B3 beryllium telluride, shear strain of +1.12% between the [110] and [001] directions
functional: DFT (r2SCAN)
strain energy per atom: 0.462 meV per atom
shear stress component: 0.582 GPa

coesite (silica), biaxially strained by +1% in the (010) plane
functional: HSE06+BSE
binding energy E_bind of the lowest momentum-direct exciton: 1.009 eV
refractive index at 589 nm including excitonic effects: 1.643
measured: unstrained SiO2 (coesite, C2/c): refractive index 1.596 (single value); unstrained SiO2 (α-quartz, P3121): exciton binding energy 0.6 eV (single crystal, approximate, absorption edge minus first exciton peak)

Nb3WSn2 [Amm2, #38]
functional: optB86b-vdW
average DOS within approximately ±0.2 eV of the Fermi level: 0.536 states/eV per atom

Sc4Co [I4/m, #87], biaxially strained by +0.5% in the (100) plane
functional: MACE-MPA-0 (machine-learned potential)
volume per atom: 21.0 Å³ per atom

Sr6ZrO8 [Fm-3m], +4.5% uniaxial strain along [111], other dimensions held
functional: DFT (r2SCAN)
wavenumber of the lowest-lying optical phonon at the Brillouin zone centre (negative if imaginary): 57.90 cm^-1
average ε∞: 3.371
n∞ (orientational average): 1.836
optical birefringence (extraordinary minus ordinary): 0.017

K2Li2ZrSe4 [C2/m, #12]
functional: DFT (r2SCAN)
a-axis lattice constant: 15.01 angstrom
cell parameter along the b axis: 4.057 angstrom
unit cell dimension c: 7.708 angstrom
density: 3.763 g/cm³
average nearest-neighbor distance: 2.696 angstrom
conventional-cell β: 110.2 deg

Mn2CoGe [F-43m], +1.5% shear strain between [110] and [001]
functional: MACE-MPA-0 (machine-learned potential)
remark: without LO-TO splitting
ω_max(Γ): 247 cm^-1

B2 AlRu [Pm-3m]
functional: DFT (r2SCAN)
max. Γ phonon freq. (computed cell): 342.8 cm^-1
ν (Hill average): 0.275
longitudinal sound speed in the polycrystalline material: 6.889 km s⁻¹
S-wave velocity of the polycrystalline material: 3.836 km s⁻¹
Debye temperature (elastic): 537.2 K
measured: Poisson's ratio 0.28 (polycrystal, experimental column of Table 8)

Pb2Sn3HgTe6 [Cm, #8]
functional: rVV10
calculated bandgap: 0.00 eV

SnGe4Pb [Imm2, #44], pressurized to 3 GPa
functional: SevenNet-l3i5 (machine-learned potential)
wavenumber of the lowest-lying optical phonon at the Brillouin zone centre (negative if imaginary): 30.71 cm^-1

TaNiCu2 [P4mm, #99]
functional: DFT (r2SCAN)
remark: without LO-TO splitting
ω_max(Γ): 251 cm^-1

PtAu2Cu4 [I4/mmm, #139]
functional: DFT-PBEsol
volume per atom: 14.9 Å³ per atom

Ga2PAs [P3m1], +1% biaxial strain in the (0001) plane, other dimensions held
functional: WC
calculated bandgap: 0.66 eV
measured: unstrained GaP0.5As0.5 (alloy, F-43m): band gap 2.05 eV

W4AlC2As [P-6m2]
functional: MS2
average DOS within approximately ±0.2 eV of the Fermi level: 0.590 states/eV per atom

PbSc2SnO6 [R3, #146]
functional: hybrid DFT (HSE06)
elastic tensor component C13: 93.50 GPa
elastic tensor component C33: 209.3 GPa
elastic tensor component C44: 58.40 GPa
ν (Hill average): 0.314
longitudinal sound speed in the polycrystalline material: 6.028 km s⁻¹
S-wave velocity of the polycrystalline material: 3.138 km s⁻¹

PtAg3 [C2/m, #12]
functional: r2SCAN+SOC
average DOS within approximately ±0.2 eV of the Fermi level: 0.348 states/eV per atom
Fermi-surface average of vF: 7.940 10⁵ m/s

Sr2RuGa [R3m, #160]
functional: DFT-PBEsol
average DOS within approximately ±0.2 eV of the Fermi level: 0.836 states/eV per atom
G_Hill: 9.21 GPa
VRH-averaged elastic modulus E: 24.75 GPa
elastic tensor component C11: 71.83 GPa
elastic tensor component C12: 42.82 GPa
elastic tensor component C13: 9.55 GPa

In2Te [Cmcm, #63]
functional: DFT (r2SCAN)
remark: without LO-TO splitting
ω_max(Γ): 110 cm^-1

PdGe2 [Pnnm, #58]
functional: DFT (r2SCAN)
average DOS within approximately ±0.2 eV of the Fermi level: 0.333 states/eV per atom

Ga2BAlN3As [Pm, #6]
functional: hybrid DFT (HSE06)
calculated bandgap: 1.05 eV

cadmium metavanadate (CdV2O6) [C2/m, #12]
functional: PBEsol+U+D3(BJ)-ATM
calculated direct band gap: 2.774 eV

IrNiCuAl [F-43m, #216]
functional: DFT-PBEsol
average DOS within approximately ±0.2 eV of the Fermi level: 0.473 states/eV per atom
Fermi-surface average of vF: 4.300 10⁵ m/s
G_Hill: 67.98 GPa
VRH-averaged elastic modulus E: 184.7 GPa
elastic tensor component C11: 251.0 GPa
elastic tensor component C12: 200.8 GPa

thorium nitride bromide (ThNBr) [P4/nmm, #129], -1.5% (001) biaxial strain, out-of-plane dimension fixed
functional: PET-OMat-S (machine-learned potential)
remark: doubtful: it relaxed to a cell whose proportions differ from the given one's by over 8%; without LO-TO splitting
ω_max(Γ): 594 cm^-1

LaFe2Si2 [I4/mmm, #139]
functional: WC
volume per atom: 15.8 Å³ per atom